Calculated properties

- rutile zinc fluoride [P4_2/mnm]: WC+SOC calculated direct gap E_g,dir 3.478 eV; vs experiment: band gap 7.0 eV
- ScInO3 [R32]: HSE06 calculated direct gap E_g,dir 4.794 eV
- c-boron nitride: HSE06@PBE calculated direct gap E_g,dir 10.62 eV; vs experiment: BN (hexagonal layered, P63/mmc): smallest direct gap 6.36 eV (film, 300 K, photocurrent excitation spectroscopy)
- BeZn3S4 [P3m1]: HSE06@PBE calculated direct gap E_g,dir 3.893 eV
- TiSiC2 [R3m]: WC calculated direct gap E_g,dir 1.357 eV
- strontium lanthanum niobium oxide Sr2LaNbO6 [Pmm2], +3% biaxial strain parallel to (001): PBE calculated direct gap E_g,dir 2.473 eV
- Ga4Se3S [P3m1]: HSE06 calculated direct gap E_g,dir 1.850 eV
- Al3NP2 [P3m1], +3% biaxial strain in the (0001) plane: B3LYP calculated direct gap E_g,dir 1.578 eV
- silicon carbide [P-6m2], +3.6% biaxial strain parallel to (0001): GFN1-xTB (tight binding) calculated direct gap E_g,dir 1.949 eV; vs experiment: unstrained SiC (cubic, F-43m): smallest direct gap 6.0 eV (300 K)
- CaHgZn2S4 [P3m1]: PBEsol calculated direct gap E_g,dir 0.848 eV
- open-framework Si (Si24) [Cmcm], -2.4% uniaxial strain along [010]: HSE06@PBE calculated direct gap E_g,dir 1.011 eV; vs experiment: unstrained Si (Cmcm): smallest direct gap 1.51 eV (single crystal, optical absorption)
- Sc2MgSiO6 [P-6m2], under 3 GPa pressure: GW (G0W0 from PBEsol) calculated direct gap E_g,dir 3.868 eV
- potassium lanthanum titanium oxide KLaTi2O6 [Amm2], ε_[001] = +2%, uniaxial: HSE06 calculated direct gap E_g,dir 4.207 eV
- zincite (zinc oxide): HSE06@PBE calculated direct gap E_g,dir 2.457 eV; vs experiment: band gap 3.37 eV (powder, 10 K, photoluminescence)
- titanium dioxide [P3_221], cell parameters taken from GeO2: HSEsol calculated direct gap E_g,dir 5.278 eV; vs experiment: unstrained TiO2 (anatase, I41/amd): smallest direct gap 3.5 eV
- BiSbSe2I2 [Pmn2_1]: PBE+D3(BJ) calculated direct gap E_g,dir 1.387 eV
- barium strontium indium oxide BaSrIn2O5 [Cc]: r2SCAN calculated direct gap E_g,dir 1.487 eV
- ZnCd3Te2Se2 [Cmm2], +1% biaxial strain parallel to (010): LDA calculated direct gap E_g,dir 0.201 eV
- HgCdSe2 [P3m1]: HSEsol calculated direct gap E_g,dir 0.493 eV
- potassium magnesium phosphide KMgP [P4/nmm]: PBEsol+D3(BJ) calculated direct gap E_g,dir 2.118 eV
- Cd3SeTe2 [C222]: TPSS (remark: doubtful: the gap is so narrow that the bands may be crossed or inverted) calculated direct gap E_g,dir 0.297 eV
- BiSbSe2Te, freestanding sheet, biaxially strained in plane by -2%: PBE0@PBE calculated direct gap E_g,dir 2.206 eV
- sodium zinc bromide Na2ZnBr4 [Pnma], -2.25% biaxial strain parallel to (001): HSE06@PBE calculated direct gap E_g,dir 4.977 eV
- Zn3CdS2Se2 [P3m1], under 8 GPa pressure: r2SCAN+D4 calculated direct gap E_g,dir 1.450 eV
- W4S3Se5 [P3m1], +3% biaxial (0001) strain at constant perpendicular cell length: PBE+D3(BJ) calculated direct gap E_g,dir 0.901 eV
- indium gallium nitride InGa2N3 [Cm]: HSE06@PBE calculated direct gap E_g,dir 1.647 eV
- Cd2Mg2Se3Te [Pmm2]: HSE06@PBE calculated direct gap E_g,dir 1.739 eV
- barium copper selenide BaCu2Se2 [I4/mmm]: PBE+D3(BJ) calculated direct gap E_g,dir 0.463 eV; vs experiment: BaCu2Se2 (Pnma): optical gap 1.8 eV (roughly, at room temperature, by optical transmission and diffuse reflectance, on a polycrystal)
- magnesium zinc oxide MgZn3O4 [P3m1]: GW (G0W0 from PBEsol) calculated direct gap E_g,dir 2.384 eV; vs experiment: Mg0.25Zn0.75O (alloy, wurtzite, P63mc): band gap 3.8 eV (film, 300 K, optical absorption)
- sodium bismuth sulfide [R-3m], +0.8% biaxial strain parallel to (0001): HSE06@PBE calculated direct gap E_g,dir 2.212 eV; vs experiment: NaBiS2 (alloy, Fm-3m): band gap 1.4 eV (nanostructure, optical absorption)
- rock-salt indium nitride [Fm-3m], -2.25% biaxial strain parallel to (001): PBEsol (remark: doubtful: the gap is so narrow that the bands may be crossed or inverted) calculated direct gap E_g,dir 1.011 eV; vs experiment: unstrained InN (P63mc): band gap 0.7 eV (300 K, direct)
- AgBiNCl [R3m]: HSE06 calculated direct gap E_g,dir 2.088 eV